When RbSn2Sb3O12 (R-3) is calculated with MACE-MPA-0 (machine-learned potential), the elastic stiffness coefficient c44 is 28.24 GPa, the polycrystalline Poisson's ratio ν (Hill average) is 0.205, the vL (polycrystal) is 3.538 km/s, the S-wave velocity of the polycrystalline material is 2.156 km/s and the Debye temperature derived from elastic moduli is 273.5 K. We ran MACE-MPA-0 (machine-learned potential) on Mg2AsCl (#160) (remark: doubtful: it relaxed to a cell whose proportions differ from the given one's by over 8%) and found that its elastic stiffness coefficient c44 is 9.46 GPa, its polycrystalline Poisson's ratio ν (Hill average) is 0.335, its vL (polycrystal) is 4.523 km/s, its S-wave velocity of the polycrystalline material is 2.254 km/s and its Debye temperature derived from elastic moduli is 249.2 K. We ran SevenNet-l3i5 (machine-learned potential) on ThOS (P4/nmm) and found that its elastic stiffness coefficient c44 is 49.40 GPa, its polycrystalline Poisson's ratio ν (Hill average) is 0.308, its vL (polycrystal) is 4.829 km/s, its S-wave velocity of the polycrystalline material is 2.542 km/s and its Debye temperature derived from elastic moduli is 323.2 K. We ran PET-MAD-S 1.6 (machine-learned potential) on Mg2CdZnS4 (#121) and found that its elastic stiffness coefficient c44 is 32.85 GPa, its polycrystalline Poisson's ratio ν (Hill average) is 0.343, its vL (polycrystal) is 5.333 km/s, its S-wave velocity of the polycrystalline material is 2.610 km/s and its Debye temperature derived from elastic moduli is 309.4 K. When Sn4ZnTe5 (#139) is calculated with MACE-MPA-0 (machine-learned potential), the elastic stiffness coefficient c44 is 11.24 GPa, the polycrystalline Poisson's ratio ν (Hill average) is 0.281, the vL (polycrystal) is 3.131 km/s, the S-wave velocity of the polycrystalline material is 1.729 km/s and the Debye temperature derived from elastic moduli is 182.3 K. We ran PET-MAD-S 1.6+D3(BJ) (machine-learned potential) on wurtzite InSb (P63mc) and found that its elastic stiffness coefficient c44 is 16.32 GPa, its polycrystalline Poisson's ratio ν (Hill average) is 0.304, its estimated Vickers hardness (empirical correlation) is 3.073 GPa, its vL (polycrystal) is 3.559 km/s, its S-wave velocity of the polycrystalline material is 1.887 km/s and its Debye temperature derived from elastic moduli is 193.1 K. In experiments on InSb (F-43m), the Poisson's ratio is 0.298 (isotropic average of measured elastic constants), the Knoop hardness is 2.16 GPa, the longitudinal speed of sound is 3.7 km/s and the transverse speed of sound is 1.91 km/s (293 K). In experiments on InSb (zincblende, F-43m), the Debye temperature is 203 K (300 K). We ran PET-MAD-S 1.6 (machine-learned potential) on Ag4PbP10 (#160) and found that its elastic stiffness coefficient c44 is 22.34 GPa, its polycrystalline Poisson's ratio ν (Hill average) is 0.314, its vL (polycrystal) is 4.330 km/s, its S-wave velocity of the polycrystalline material is 2.257 km/s and its Debye temperature derived from elastic moduli is 270.8 K. We ran r2SCAN meta-GGA on LiRhAl2 (#225) and found that its elastic stiffness coefficient c44 is 106.8 GPa, its polycrystalline Poisson's ratio ν (Hill average) is 0.283, its vL (polycrystal) is 6.564 km/s, its S-wave velocity of the polycrystalline material is 3.610 km/s and its Debye temperature derived from elastic moduli is 503.7 K. We ran PBE+D3(BJ) on hexagonal gallium(II) telluride (#194) and found that its elastic stiffness coefficient c44 is 10.36 GPa, its polycrystalline Poisson's ratio ν (Hill average) is 0.234 and its electronic DOS in a window of about ±0.2 eV centered on the Fermi energy is 0.016 states/eV per atom. We ran MACE-MPA-0 (machine-learned potential) on HfZrGe2O8 (#115) and found that its elastic stiffness coefficient c44 is 50.95 GPa, its polycrystalline Poisson's ratio ν (Hill average) is 0.344, its vL (polycrystal) is 6.440 km/s, its S-wave velocity of the polycrystalline material is 3.140 km/s and its Debye temperature derived from elastic moduli is 449.1 K. When L12 Pt3Zn is calculated with DFT (PBE), the elastic stiffness coefficient c44 is 98.10 GPa, the polycrystalline Poisson's ratio ν (Hill average) is 0.348, the vL (polycrystal) is 4.189 km/s, the S-wave velocity of the polycrystalline material is 2.023 km/s and the Debye temperature derived from elastic moduli is 273.2 K. When ordered In0.5Ga2.5P2 (#160) is calculated with SevenNet-0 (machine-learned potential), the elastic stiffness coefficient c44 is 19.08 GPa, the polycrystalline Poisson's ratio ν (Hill average) is 0.335, the vL (polycrystal) is 4.381 km/s, the S-wave velocity of the polycrystalline material is 2.182 km/s and the Debye temperature derived from elastic moduli is 259.4 K.